DFT results

TaGaO4 in Pnc2 | r²SCAN | heat of formation -2.7 eV per atom
ZnHf5Sb3 in P6_3/mcm | the Boltzmann equation for a metal (on r²SCAN's electron-phonon coupling, with PBEsol's spin-orbit correction) | electronic mean free path ℓ at T = 300 K 5.5 nm | phonon-limited electrical resistivity at 300 K 69.18 μΩ-cm | ρ(300 K) for 8 nm × 8 nm wire (r2SCAN, SOC-corrected where applicable) 70.8 μΩ-cm | τ_Drude (300 K, r2SCAN, SOC-corrected where applicable) 15.2 fs | ρ_max/ρ_min over directions (r2SCAN, SOC-corrected where applicable) 1.69 | lowest principal value of ρe-ph at 300 K from r2SCAN with any correction for spin-orbit interaction 50.30 μΩ-cm
Cu2LaGe2 in I4/mmm | phonons alone in r²SCAN, at 300 K | r2SCAN electron mean free path at 300 K, including any spin-orbit correction 11.3 nm | phonon-limited electrical resistivity at 300 K 14.86 μΩ-cm
AgHg2AlTe4 in I-42m, gap: G0W0, wavelength: 248, period: 100, width: 30, height: 150 | Meep, on r²SCAN+rVV10 with the gap of G₀W₀@r²SCAN | wire grid polarizer contrast ratio at 248 nm 42.9 dB | transmittance of the wire-grid polariser at a wavelength of 248 nm 42 %
CdFe8Mg3(11-20) slab in R3m | r²SCAN | surface energy per unit area 1.6 J m-2
Li3MgGa2 in P63/mmc, (11-20) surface | r²SCAN | electron work function 3.8 eV
Ga5Zr4 in I4/mmm | r²SCAN | theoretical energy gap 0.0 eV
Zn2Sn2Sb3As in C2, gap: HSE06, wavelength: 365, period: 100, width: 30, height: 220 | Meep, on r²SCAN with the gap of HSE06 | wire grid polarizer contrast ratio at 365 nm 61.1 dB | transmittance of the wire-grid polariser at a wavelength of 365 nm 49 %
cubic BAs in F-43m | HSE06 with spin-orbit coupling | theoretical energy gap 1.8 eV [lab value: band gap 1.82 eV (cubic (zinc blende), single crystal, 300 K, UV-visible absorption)]
Gd2H4S in R-3m | r²SCAN | atomic volume 12 Å³/atom
SrMg14ZnO16 in I4/mmm | HSE | atomic volume 10 Å³/atom
Nd2NiSb4 in P-4m2 | r²SCAN | heat of formation -0.9 eV per atom